Formula  Symmetry  System  Method  Remark  Result  observed
WTiZr₂S₈  C2/m, monoclinic  -  hybrid DFT (HSE06)  -  ΔHf -1.3 eV/atom  -
La₂ZnGe  Fm3̄m, cubic  -  SevenNet-l3i5 (machine-learned potential)  -  ΔHf -0.6 eV/atom  -
Fr2MoAgCl6  Fm-3m  -  DFT (r2SCAN)  -  CBM effective mass 0.46 m₀  -
ordered Mg₀.₂₅Zn₀.₇₅S₀.₇₅Se₀.₂₅  Amm2, orthorhombic  -  DFT-PBEsol  -  lowest q = 0 optical phonon frequency ν_opt (minus sign if imaginary) 63.93 cm-1; average high-frequency dielectric constant 5.863; static refractive index n(0) averaged over directions 2.421  -
MgAs₂O₆  P3̄1m, trigonal  -2.4% uniaxial strain along [11-20], other dimensions held  DFT (r2SCAN)  without LO-TO splitting  highest optical phonon frequency at Γ 773 cm-1  -
trimanganese silicide (Mn₃Si)  Pm3̄m, cubic  on the lattice of Mn3Ge  HISS  -  density of states within about 0.2 eV of the Fermi energy 0.439 states/eV per atom; electron spin polarization in an energy window around EF -47.61 %; largest single-site spin moment (m_max) 4.540 μB  unstrained Mn3Si (Heusler type, Fm-3m): ordered moment = 0.2 μB (for Mn, Mn II site, approximate)
ZrAuGa  F-43m  +1.5% uniaxial strain along [001], other dimensions held  hybrid DFT (HSE06)  -  calculated energy band gap 0.9 eV  -
CoSnO2  P63/mmc  -  DFT (r2SCAN)  -  lowest q = 0 optical phonon frequency ν_opt (minus sign if imaginary) 38.23 cm-1  -
Heusler MnCu₂Sb  -  -  TM  -  density of states within about 0.2 eV of the Fermi energy 0.439 states/eV per atom; avg. Fermi velocity vF 4.546 10⁵ m/s; electron spin polarization in an energy window around EF -34.50 %; largest single-site spin moment (m_max) 3.608 μB  -
CaF2  Pnma  -  PET-MAD-S 1.6 (machine-learned potential)  -  ΔHf -4.2 eV/atom  CaF2 (Fm-3m): formation enthalpy = -290.3 kcal/mol
CoBiTe  Pmn2₁, orthorhombic  -  DFT (r2SCAN)  -  density of states within about 0.2 eV of the Fermi energy 0.387 states/eV per atom  -
HgCaC₄N₄S₄  I4̄, tetragonal  -  r2SCAN+SOC  -  atomic volume 20 Å³/atom  -
SrCuAlSi₂  I4̄m2, tetragonal  -  DFT-PBEsol  -  ΔHf -0.4 eV/atom  -
ordered Mg₀.₂₅Zn₀.₇₅S₀.₇₅Te₀.₂₅  Pmn2₁, orthorhombic  -  DFT-PBEsol  -  ΔHf -0.8 eV/atom  -
CoIr3Sb4TeSe3  R3  -  DFT-PBEsol  -  ΔHf -0.4 eV/atom  -
ordered In₀.₂₅Al₀.₅Ga₀.₂₅As₀.₅Sb₀.₅  Pm, monoclinic  -  PET-OMAD-S (machine-learned potential)  -  atomic volume 27 Å³/atom  -
CaGaAlSe4  Cmcm  -  hybrid DFT (HSE06)  -  atomic volume 27 Å³/atom  -
Cs₄CuBr₃  Cmmm, orthorhombic  -  BLYP+SOC  -  G_VRH 4.39 GPa; Young's modulus E in the Hill approximation 11.03 GPa; largest normal-mode wavenumber at the simulation cell's Brillouin-zone center 72.41 cm-1; Voigt-Reuss-Hill Poisson ratio ν_VRH 0.258; vL (polycrystal) 2.062 km/s; aggregate shear-wave velocity VS 1.178 km/s  -
B₂NP  P3m1, trigonal  -  DFT-PBEsol  doubtful: the gap is so narrow that the bands may be crossed or inverted  calculated energy band gap 0.1 eV  -
Ca4Ru  Pm-3m  -  hybrid DFT (HSE06)  -  lowest q = 0 optical phonon frequency ν_opt (minus sign if imaginary) 56.73 cm-1  -
SrAsH  P2₁/m, monoclinic  -  PET-OMat-S (machine-learned potential)  -  ΔHf -0.7 eV/atom  -
ordered Mg₀.₂Zn₀.₈S₀.₂Se₀.₈  R3m, rhombohedral  at 1.5 GPa  DFT (LDA)  -  atomic volume 21 Å³/atom  -
stannite Ag₂CdGeSe₄  I4̄2m, tetragonal  -  HISS  -  calculated lowest direct band-gap energy E_dir 1.230 eV  -
RuCuAl₄  P4/mcc, tetragonal  -  DFT-PBEsol  -  compression modulus 91 GPa  -
zinc selenide (ZnSe)  P3m1, trigonal  on the lattice of ZnS  DFT (r2SCAN)  without LO-TO splitting  highest optical phonon frequency at Γ 294 cm-1  unstrained ZnSe (zinc blende, F-43m): highest zone-centre phonon = 205 cm⁻¹ (powder, 300 K, Raman scattering)
InGa₆P₇  R3m, rhombohedral  -  DFT (r2SCAN)  -  hole conductivity effective mass (directional harmonic mean) 0.336 m₀  -
AgAl5  P-1  -  DFT-PBEsol  -  density of states within about 0.2 eV of the Fermi energy 0.334 states/eV per atom; unscreened plasma energy averaged over polarisation directions 8.745 eV; (ρλ)_avg over directions 8.030 10⁻¹⁶ Ω m²  -
LiLuS₂  R3̄m, rhombohedral  -  r2SCAN+D4  -  atomic volume 19 Å³/atom  -
Ga₃AsP₂  Cmc2₁, orthorhombic  -  hybrid DFT (HSE06)  doubtful: it includes the strain energy of another functional's geometry  ΔHf -0.5 eV/atom  -
MnBeZn₂O₄  I4̄2m, tetragonal  -2.4% uniaxial strain along [110]  PET-OMat-S (machine-learned potential)  without LO-TO splitting  highest optical phonon frequency at Γ 657 cm-1  -
ordered HgBr₀.₅I₀.₅  P4₂cm, tetragonal  on the lattice of Au2BrI  r2SCAN+D3(BJ)  without LO-TO splitting  highest optical phonon frequency at Γ 154 cm-1  -
PbZn₃Se₂STe  Cm, monoclinic  on the lattice of CdZn3Se2STe  DFT-PBEsol  doubtful: this method may have relaxed the cell to another structure than the given one  calculated lowest direct band-gap energy E_dir 1.194 eV  -